DFT results

[r²SCAN+rVV10] rhombohedral GaBiS in R-3m: mass per unit volume = 7.128 g/cm3, average nearest-neighbour interatomic distance = 2.602 Å, cell parameter a = 3.489 Å, c-axis lattice parameter = 41.20 Å, average nearest-neighbor distance at the 4-coordinate S site = 2.613 Å
[PBEsol+SOC] VRuCoNi in Pmmm, on the lattice of VRuCoPt: average DOS within approximately ±0.2 eV of the Fermi level = 1.016 states/eV per atom, largest atomic spin magnetic moment = 1.185 μB, max. abs. orbital moment on a single atom = 0.069 μB
[PBEsol] MgB2O4 in I4/m: lowest zone-centre optic mode frequency (negative when imaginary) = 124.2 cm^-1, average electronic part of the relative permittivity = 2.724, direction-averaged n(0) = 1.651, birefringence (ne − no) = 0.096 [measured: MgB2O4 (phase not stated): refractive index = 1.66 (at 589 nm, greatest principal value)]
[r2SCAN] MnP-type PdGe in Pnma: heat of formation = -0.4 eV/atom
[PET-OMat-S (machine-learned potential)] CaTeSe2 in P4mm: heat of formation = -0.8 eV/atom
[r2SCAN] MnFe2PtNi2 in P4mm (remark: doubtful): heat of formation = -0.2 eV/atom
[PET-OMAD-S (machine-learned potential)] orthorhombic Sn3SiC in Ima2: Voigt–Reuss–Hill shear modulus = 16.83 GPa, Young's modulus (Voigt–Reuss–Hill average) = 47.07 GPa, VRH Poisson's ratio = 0.398, polycrystalline longitudinal sound velocity = 3.909 km s⁻¹, polycrystalline transverse sound velocity = 1.607 km s⁻¹, ΘD (elastic) = 198.9 K
[r2SCAN] orthorhombic MgPb3Se3Te in Pmm2: cell volume per atom = 29 Å3/atom
[HSE06+D3(BJ)] C13H16Ru in P-1, at 6 GPa (remark: doubtful: the cell isn't fully relaxed): computed band gap = 4.2 eV
[optPBE-vdW] monoclinic C16H6F4N2O2 in P2_1/c, at 2 GPa: cell volume per atom = 9 Å3/atom [measured: C16H6F4N2O2 (P21/c) at ambient pressure: volume = 10.29 Å³/atom (100 K, diffraction)]
[PBEsol] tetragonal ordered CaPd2As1.5Sb0.5 in P-4m2: computed band gap = 0.0 eV
[HSE06] rhombohedral FeI3 (iron triiodide) in R-3: largest atomic spin magnetic moment = 3.985 μB
[MACE-MPA-0 (machine-learned potential)] Sr2CoH5 in I4mm: second-order elastic constant C44 = 26.02 GPa, VRH Poisson's ratio = 0.253, polycrystalline longitudinal sound velocity = 4.715 km s⁻¹, polycrystalline transverse sound velocity = 2.712 km s⁻¹, ΘD (elastic) = 383.0 K
[SG4] tetragonal HfIr8 in I4/mmm: cell volume per atom = 15 Å3/atom
[PET-OMat-S (machine-learned potential)] orthorhombic Nb2WReS8 in Amm2 (remark: doubtful: it includes the strain energy of another functional's geometry): heat of formation = -0.8 eV/atom
[r2SCAN] orthorhombic ZrNb in Pmm2, on the lattice of TaNb: K0 = 174 GPa